FrRuCl4F2 [P-1] was studied in PBEsol (remark: not the ground state; doubtful), where its a equals 5.783 angstrom and its length of lattice vector b equals 6.227 angstrom.
NiCu4 [C2/m] was studied in PBEsol, where its a equals 4.319 angstrom, its length of lattice vector b equals 2.506 angstrom, its c-axis lattice parameter equals 10.33 angstrom, its mass per unit volume equals 9.381 g/cm^3, its mean nearest-neighbour distance equals 2.486 angstrom and its avg. distance from Ni to its 12 NNs equals 2.490 angstrom.
Within r²SCAN, In2Ga2AsSb3 [Cm] (external pressure of 3 GPa) is found to have an a of 14.38 angstrom, a length of lattice vector b of 4.330 angstrom, a c-axis lattice parameter of 7.501 angstrom, a mass per unit volume of 5.842 g/cm^3, a mean nearest-neighbour distance of 2.566 angstrom and a mean distance between the arsenic site and the 4 closest atoms of 2.560 angstrom.
Within r²SCAN, AlZn3 [R-3m] (-1.5% (0001) biaxial strain) is found to have an a of 5.500 angstrom, a c-axis lattice parameter of 6.797 angstrom, a mass per unit volume of 6.242 g/cm^3, a mean nearest-neighbour distance of 2.750 angstrom, a minimum distance from Zn to its nearest neighbors of 2.750 angstrom and a largest Zn–ligand distance in the first coordination shell of 2.767 angstrom.
L10 IrMn [P4/mmm] was studied in r²SCAN, where its a equals 2.762 angstrom, its c-axis lattice parameter equals 3.582 angstrom, its mass per unit volume equals 15.02 g/cm^3, its mean nearest-neighbour distance equals 2.650 angstrom, its minimum distance from Mn to its nearest neighbors equals 2.650 angstrom and its largest Mn–ligand distance in the first coordination shell equals 2.762 angstrom. When it is measured, a = 2.726, c = 3.643 Å (diffraction).
Within r²SCAN, Ta3Ir5 [Amm2] is found to have an a of 4.536 angstrom, a length of lattice vector b of 5.607 angstrom, a c-axis lattice parameter of 9.676 angstrom, a mass per unit volume of 20.30 g/cm^3, a mean nearest-neighbour distance of 2.715 angstrom and a minimum distance from Ir to its nearest neighbors of 2.702 angstrom.
Within r²SCAN, ZrTaSi [I4/mmm] is found to have an a of 3.843 angstrom, a c-axis lattice parameter of 14.74 angstrom, a mass per unit volume of 9.158 g/cm^3, a mean nearest-neighbour distance of 2.751 angstrom and an avg. distance from Si to its 9 NNs of 2.772 angstrom.
Within r²SCAN, Sc2IrNi [Cmmm] is found to have an a of 4.482 angstrom, a length of lattice vector b of 4.486 angstrom, a c-axis lattice parameter of 6.410 angstrom, a mass per unit volume of 8.783 g/cm^3, a mean nearest-neighbour distance of 2.746 angstrom and an avg. distance from Ni to its 14 NNs of 2.928 angstrom.